We ran DFT (r2SCAN) on KLaTe2 (space group R-3m) (remark: without LO-TO splitting) and found that its maximum zone-center phonon frequency (no LO-TO splitting) is 147 cm^-1.
We ran OFR2 on Zr5C2N3 (space group P-6m2) and found that its E_f is -1.09 eV/atom.
When ScVO3 (space group R3c) is calculated with OFR2 (remark: doubtful: it includes the strain energy of another functional's geometry), the enthalpy of mixing ΔH_mix from the R-3c end members V2O3 and Sc2O3 is 18.10 meV atom⁻¹.
We ran SG4 on monoclinic Cd2Ge2AsP2Sb (space group C2) and found that its mean atomic volume is 24.7 Å^3/atom.
We ran DFT (r2SCAN) on Ba3Y (space group P-6m2) and found that its DOS within ~0.2 eV of EF is 1.730 states/eV per atom, its free-carrier plasma energy averaged over all directions is 1.853 eV, its basal-plane Drude plasma energy ħω_p is 2.128 eV, its Drude plasma frequency for light polarized along c is 1.114 eV, its orientation-averaged ρλ product is 33.99 10⁻¹⁶ Ω m² and its product of resistivity and electron mean free path in the ab plane is 25.87 10⁻¹⁶ Ω m².
When tetragonal Cs2Na2STe (space group P4mm) is calculated with DFT-PBEsol, the total (electronic + ionic) dielectric constant is 9.8.
We ran hybrid DFT (HSE06) on tetragonal Sn2ClF5 (space group I4mm) and found that its calculated VBM–CBM gap is 4.07 eV.
We ran HISS+SOC on orthorhombic SrSnS2 (space group Pmc2_1) and found that its calculated VBM–CBM gap is 0.63 eV.
We ran SevenNet-l3i5 (machine-learned potential) on Ta6C5 (space group C2/m) (+2% biaxial strain in the (001) plane) and found that its strain energy per atom is 9.995 meV atom⁻¹ and its average in-plane stress (tensile positive) is 6.547 GPa.
We ran DFT-PBEsol on trigonal TaZrC (space group P3m1) and found that its frequency of the lowest Γ-point optical mode (negative values denote imaginary frequencies) is 137.2 cm^-1.
We ran DFT-PBEsol on tetragonal In3AlP4 (space group I-42m) (under biaxial strain of -2.4% in the (100) plane, other dimensions fixed) and found that its calculated VBM–CBM gap is 1.40 eV. In the lab, In3AlP4 (alloy, P63mc) shows a band gap of 2.05 eV (nanostructure, 300 K, cathodoluminescence).
When monoclinic SnWMoS6 (space group Cm) (-1% [010] uniaxial strain) is calculated with r²SCAN+D3(BJ), the mean atomic volume is 19.5 Å^3/atom.
We ran DFT-PBEsol on SrCaYAgSe4 (space group P2/m) (remark: doubtful) and found that its direction-averaged optical dielectric constant is 7.308 and its mean long-wavelength refractive index is 2.703.
We ran DFT (r2SCAN) on trigonal Rb6Te2SeS (space group P3) and found that its frequency of the lowest Γ-point optical mode (negative values denote imaginary frequencies) is 50.15 cm^-1.
We ran r²SCAN+D3(BJ) on triclinic CuAgSe4O10 (space group P-1) and found that its mean atomic volume is 14.5 Å^3/atom.
When tetragonal In2Ga2AlAs5 (space group I-4m2) is calculated with PET-OMAD-S (machine-learned potential) (remark: without LO-TO splitting), the maximum zone-center phonon frequency (no LO-TO splitting) is 355 cm^-1.
We ran DFT (r2SCAN) on rhombohedral Al6GaP3As4 (space group R3m) and found that its E_f is -0.65 eV/atom.
When RbLaO2 (space group R-3m) (on the lattice of KLaO2) is calculated with DFT-PBEsol, the me* is 0.65 m_e.
We ran optB88-vdW on tetragonal ScRuCo2C (space group P4/mmm) (under biaxial strain of -1% in the (001) plane) and found that its magnetic moment is 0.19 μB per atom.
When VNi5 (space group Cmmm) is calculated with hybrid DFT (HSE06), the E_f is 0.01 eV/atom.
When orthorhombic TiTaAgAl (space group Pmmm) is calculated with DFT-PBEsol (remark: doubtful: it relaxed to a cell whose proportions differ from the given one's by over 8%), the DOS within ~0.2 eV of EF is 0.925 states/eV per atom, the mean Fermi speed is 3.763 10⁵ m/s, the Voigt–Reuss–Hill shear modulus is 42.13 GPa, the E_VRH is 115.4 GPa, the free-carrier plasma energy averaged over all directions is 5.079 eV and the orientation-averaged ρλ product is 8.340 10⁻¹⁶ Ω m².
When monoclinic CsRbAu2Cl2F4 (space group Cm) is calculated with PET-MAD-S 1.6 (machine-learned potential), the Voigt–Reuss–Hill shear modulus is 5.75 GPa, the E_VRH is 15.10 GPa, the max. Γ phonon freq. (computed cell) is 583.2 cm^-1, the enthalpy of mixing ΔH_mix from the C2/m end members CsAuClF2 and RbAuClF2 is 0.733 meV atom⁻¹, the polycrystalline Poisson's ratio ν (Hill average) is 0.314 and the longitudinal sound velocity vl (polycrystalline) is 2.066 km/s.
We ran DFT (r2SCAN) on monoclinic Ti4Ga3Si5 (space group Cm) and found that its ρ is 5.050 g/cc, its average distance from each atom to its closest neighbor is 2.538 Å, its cell length a is 7.202 Å, its b-axis lattice constant is 7.283 Å, its length of lattice vector c is 7.022 Å and its angle between the a and c axes of the conventional cell is 104.9 degrees.
When monoclinic GaAl3As3Sb (space group Cm) is calculated with WC, the E_f is -0.35 eV/atom.
We ran DFT-PBEsol on vacancy-ordered double perovskite cesium hexabromotellurate(IV) (space group Fm-3m) and found that its hole effective mass (harmonic mean over directions) is 1.497 m_e.
When trigonal Mo2Si (space group P-31m) is calculated with TM, the DOS within ~0.2 eV of EF is 0.449 states/eV per atom.
When monoclinic Nb6C2ON3 (space group Cm) is calculated with DFT-PBEsol, the E_f is -1.13 eV/atom.
We ran DFT (r2SCAN) on tetragonal LaNiGa3 (space group I4mm) (remark: without LO-TO splitting) and found that its maximum zone-center phonon frequency (no LO-TO splitting) is 237 cm^-1.
We ran DFT-PBEsol on Zn2In (space group Cmcm) and found that its DOS within ~0.2 eV of EF is 0.322 states/eV per atom, its free-carrier plasma energy averaged over all directions is 10.58 eV and its orientation-averaged ρλ product is 6.823 10⁻¹⁶ Ω m².
We ran N12 on trigonal CaInP (space group P3m1) and found that its mean atomic volume is 24.9 Å^3/atom.
We ran RPA@r²SCAN on cubic CdRhNiSn (space group F-43m) and found that its E_f is -0.23 eV/atom.
We ran r²SCAN+rVV10 on AuO2F6 (space group P-1) (at 1 GPa) and found that its calculated VBM–CBM gap is 0.70 eV.